First-principles data

According to r²SCAN+U, KNiAsO4 in R-3 has a volume of 14.7 Å³/atom.

At the r²SCAN+rVV10 level, Tl₇Hg₂ in P3̄m1 shows a volume of 28.4 Å³/atom.

At the r²SCAN level, Sc4Ga2O in I4/mmm shows a volume of 18.5 Å³/atom.

At the r²SCAN level, CdNi in P4/mmm shows a volume of 14.7 Å³/atom. When CdNi (Fd-3m) is measured, the volume is 15.39 Å³/atom (diffraction).

According to HSE06+D3, ZrI₂ in R3m has a volume of 28.4 Å³/atom. In experiments on ZrI2 (P21/m), the volume is 31.61 Å³/atom (diffraction).

At the r²SCAN level, SnAu₃As₇ in P2₁/m shows a volume of 22.9 Å³/atom.

According to r²SCAN, AlCoFe₂ in Pmmm has a volume of 11.8 Å³/atom.

At the r²SCAN+rVV10 level, Nd₅AsTe₄ in I4/mmm shows a volume of 30.8 Å³/atom.

According to r²SCAN+rVV10, FeSbSe in P21/c has a volume of 17.8 Å³/atom.

At the r²SCAN level, PtBa₃Sb₂ in Pnma shows a volume of 36.3 Å³/atom.

At the HSE06 level, SnScNaO₄ in Pmc2₁ shows a volume of 11.9 Å³/atom.

According to HSE06+D3, Ho₂CCl₂ in R3̄m has a volume of 20.5 Å³/atom.

According to r²SCAN, TiCu₃CsSe₄ in P2₁/m has a volume of 25.0 Å³/atom.

At the r²SCAN level, TlYP2Se6 in P21 shows a volume of 26.9 Å³/atom.

According to r²SCAN, ZnMg₄O₅ in C2/m has a volume of 9.4 Å³/atom.

According to r²SCANh, Ti₁₁Ba₄O₂₆ in P1 has a volume of 12.9 Å³/atom.

According to r²SCAN+U, Fe₁₁Mn₁₃O₃₂ in P1̄ has a volume of 11.1 Å³/atom.

According to r²SCAN, Ni₁₂Mn₃Ta in Im3̄m has a volume of 11.4 Å³/atom.

According to r²SCAN, lithiated spinel MnLiO₂ has a volume of 9.2 Å³/atom. In experiments on it, the volume is 9.22 Å³/atom (diffraction).

At the r²SCAN level, Ni3Ge2 in R-3m shows a volume of 12.9 Å³/atom.

At the r²SCAN+D4 level, Bi₂TeSe₅ in Cmcm shows a volume of 33.9 Å³/atom.

At the r²SCAN+rVV10 level, Rb2P3 in Fmmm shows a volume of 31.2 Å³/atom. Measurements on it find a volume of 31.77 Å³/atom (diffraction).

At the HSEsol level, stannite Cu2ZnSiTe4 in I-42m shows a volume of 25.9 Å³/atom.

At the HSE06 level, In₄Sb₃P in I4̄2m shows a volume of 32.4 Å³/atom.

At the r²SCAN level, CrB₂ in R3̄m shows a volume of 7.8 Å³/atom. Experimentally, CrB2 (P6/mmm) has a volume of 7.82 Å³/atom (diffraction).

At the r²SCAN level, Ru₂HoSiC in Cmcm shows a volume of 14.8 Å³/atom.

According to r²SCAN, Co₂Fe in P4/mmm has a volume of 11.2 Å³/atom.

According to r²SCANh, V₆Fe₄Mg₃O₂₄ in P1̄ has a volume of 12.3 Å³/atom.

According to r²SCAN+U, Mg₂Cu₃O₅ in Cmmm has a volume of 10.2 Å³/atom.

At the r²SCAN+rVV10 level, Ga₂Pb₂S₅ in Pbca shows a volume of 22.9 Å³/atom.

According to r²SCAN+rVV10, MgCu₂SiSe₃S in Cm has a volume of 20.8 Å³/atom.

At the r²SCAN level, ZrTiCo in Pnma shows a volume of 16.5 Å³/atom.